compound; space group; system; measured; theory; remark; result
In2Al2N3As; Pm, #6; -1% biaxial strain in the (001) plane; -; hybrid DFT (HSE06); -; computed band gap 0.00 eV
MgAg2SnS4; P-42m, #111; -; -; r²SCAN0; -; volume 23.7 Å³/atom
BaFeO3; Pm-3m, #221; -; -; BEEF-vdW; -; lowest optical phonon at the zone centre (negative if imaginary) 72.50 cm⁻¹
zinc-blende CdS; -; -1% biaxial strain in the (110) plane; unstrained CdS (F-43m): volume = 24.81 Å³/atom (diffraction); WC; -; volume 24.4 Å³/atom
V2CGa; R-3m, #166; -; -; DFT (LDA); -; "density of states within about 0.2 eV of the Fermi level 0.620 states/eV per atom; mean Fermi velocity 3.149 10⁵ m/s"
ScCoIr2B2; Cccm, #66; -; -; hybrid DFT (HSE06); -; bulk modulus 266 GPa
PtSi2; Fm-3m, #225; -; -; hybrid DFT (HSE06); -; volume 15.8 Å³/atom
orthorhombic LaTaO4; -; -1.2% biaxial strain in the (010) plane; -; HSE06+BSE; doubtful; "binding energy of the lowest direct exciton 0.424 eV; refractive index at 589 nm with excitons 2.242"
WPtCuZn; F-43m, #216; -; -; GAM; -; "density of states within about 0.2 eV of the Fermi level 0.953 states/eV per atom; mean Fermi velocity 2.831 10⁵ m/s"
NbPt2Al3; P4/mmm; -; -; TM; -; energy of formation -0.71 eV/atom
MgAu2Sn; Pm; -; -; DFT-PBEsol; -; lowest optical phonon at the zone centre (negative if imaginary) 48.09 cm⁻¹
GaAlAsBi; P3m1, #156; -; -; SCAN; doubtful: it includes the strain energy of another functional's geometry; energy of formation -0.16 eV/atom
InGa3Al2N6; Pmm2; -; -; DFT-PBEsol; -; "hole mass (harmonic mean over directions) 0.873 m_e; shear modulus (Hill average) 97.83 GPa; Young's modulus (Hill average) 248.8 GPa; Poisson's ratio (Hill average) 0.271; Vickers hardness (empirical estimate) 14.77 GPa"
InScB2N4; I-42m, #121; -; -; PET-OMAD-S (machine-learned potential); -; lowest optical phonon at the zone centre (negative if imaginary) 213.0 cm⁻¹
Mg2Ge4S3Se3; Cm, #8; -; -; DFT-PBEsol; -; volume 20.1 Å³/atom
orthorhombic GeS; Pnma; +1.5% shear strain between [010] and [100]; -; optB88-vdW; -; "energy relative to the unstrained cell 0.260 meV/atom; shear stress 0.252 GPa"
Rb2NaLiZn2Se4; C222, #21; -; -; DFT-PBEsol; -; bulk modulus 26 GPa
Hf2TiSiC4; P3m1; -; -; DFT-PBEsol; -; energy of formation -0.12 eV/atom
InGaAl2AsPSb2; P1, #1; -; -; hybrid DFT (HSE06); -; computed band gap 0.93 eV
Hf3Pt2SSe9; P3m1, #156; -; -; rVV10; -; lowest optical phonon at the zone centre (negative if imaginary) 12.89 cm⁻¹
Zn2SeCl2; P-3m1, #164; -; -; M06-SX; -; computed smallest direct gap 2.807 eV
HfRuCoZn; F-43m, #216; -; -; DFT-PBEsol; -; elastic Debye temperature 335.5 K
TaRu2Pt; C2/m; -; -; WC; -; density of states within about 0.4 eV of the Fermi level 0.741 states/eV per atom
NiAu2Ga; Pmmm, #47; -; -; DFT-PBEsol; -; "density of states within about 0.2 eV of the Fermi level 0.587 states/eV per atom; mean Fermi velocity 5.120 10⁵ m/s"